DFT results

Compound, Space group, System, Functional, Remark, Work function φ [eV], experimental value
Hf2Au intermetallic, -, "(110)-oriented film, about 9 Å thick", GGA-PBEsol, -, 4.0, -
C1 Ge1 Si2, Pmn2_1, "(100) facet, 5.2 Å film", GGA-PBE, -, 4.8, -
Hf2CN, P4/mmm, "(110) surface, 9.1 Å film", AM05, -, 2.9, -
RhPt intermetallic, R-3m, "(10-10) facet, 5.5 Å film", GGA-PBE, -, 5.1, -
titanium nickel silicide TiNiSi2, Pmn2_1, "(100) facet, 3.8 Å film", GGA-PBEsol, -, 4.6, -
graphite (C), P6_3/mmc, "nanosheet, 3 layers", r²SCAN+rVV10, doubtful, 4.3, "C (monolayer graphene, P63/mmc): work function 4.62 eV (monolayer, photoemission low kinetic energy cutoff)"
magnesium manganese germanide MgMnGe, -, "(001)-oriented film, about 13 Å thick", GGA-PBEsol, -, 3.6, -
As1 Br1 Zn2, R3m, "nanosheet, 3 layers", optB88-vdW, doubtful, 4.0, -
C40 NbSi2, P6_222, "(0001) facet, 4.4 Å film", r²SCAN, -, 4.3, NbSi2 (P6222): work function 4.19 eV (298 K)
CaAg intermetallic, Cmcm, "(100) facet, 4.0 Å film", GGA-PBEsol, -, 3.0, -
4Hc-TaSe2, P63mc, "sheet, 2 layers", LDA, -, 5.7, "TaSe2 (P63/mmc): work function 5.5 eV (film, 4 layers, in-situ ultraviolet photoemission)"
Au, Fm-3m, "(111) surface, 4.7 Å film", GGA-PBE, -, 5.5, "work function 5.6 eV (fcc, (111) face, photoyield)"
Hf1 S2 Te1, -, "Cl_{Te} in a sheet, 12.5% Cl", RPBE, doubtful, 4.9, -
ε-TiH2, I4/mmm, "(101) facet, 5.0 Å film", GGA-PBEsol, -, 4.3, -
Re1 S1 Te1, F-43m, "(001) facet, 5.0 Å film", r²SCAN, -, 4.9, -
fluorite-type CoSi2, -, "(111) facet, 12.3 Å film", GGA-PBEsol, -, 5.1, CoSi2 (Fm-3m): work function 4.62 eV (polycrystal)
Mo, Im-3m, "(001) surface, 9.4 Å film", WC, -, 3.9, "work function 4.53 eV (bcc, single crystal, (001) face)"
vanadium tungsten nitride VWN2, Imm2, "(100) facet, 7.1 Å film", r²SCAN, -, 4.7, -
NbSiC2, P63mc, "(11-20) surface, 8.0 Å film", LDA, -, 3.9, -
rutile IrO2, -, "(100) facet, 17.9 Å film", GGA-PBE, -, 6.1, -
orthorhombic Cu2GeSe3, -, "(010) facet, 5.9 Å film", GGA-PBEsol, -, 4.6, -
WRuO4, Cmmm, "(010) surface, 13.7 Å film", GGA-PBEsol, -, 5.3, -
TaWMo intermetallic, Fmm2, "(010) facet, 6.8 Å film", GGA-PBEsol, -, 4.8, -
α-TiO, C2/m, "(010) facet, 8.2 Å film", LDA, -, 3.1, TiO (phase not stated): work function 4.7 eV (photoemission spectroscopy)
sodium iron oxide NaFeO2, R-3m, "(11-20) facet, 5.7 Å film", WC, -, 3.1, -
L12 Cu3Pt, -, "(111) facet, 6.5 Å film", RPBE, -, 4.9, -
CoPd2Ni, Pmm2, "(110) surface, 6.4 Å film", GGA-PBEsol, -, 5.2, -
copper gallium oxide CuGaO2, -, nanosheet, MS2, doubtful, 4.8, -
layered LiCoO2, R-3m, "(11-20) facet, 5.6 Å film", GGA-PBEsol, -, 4.4, LiCoO2 (R-3m): work function 4.36 eV (p-type)
CrFeTe2, P-3m1, "(10-10) surface, 10.4 Å film", GGA-PBEsol, -, 4.6, -
Li, Fm-3m, "(110) surface, 9.2 Å film", r²SCAN, -, 3.0, "Li (Im-3m): work function 2.93 eV (polycrystal, field emission)"
AgAu intermetallic, -, "(101)-oriented film, about 10 Å thick ({111} on the underlying cubic axes), with Cu for the outermost Ag", GGA-PBE, -, 4.9, -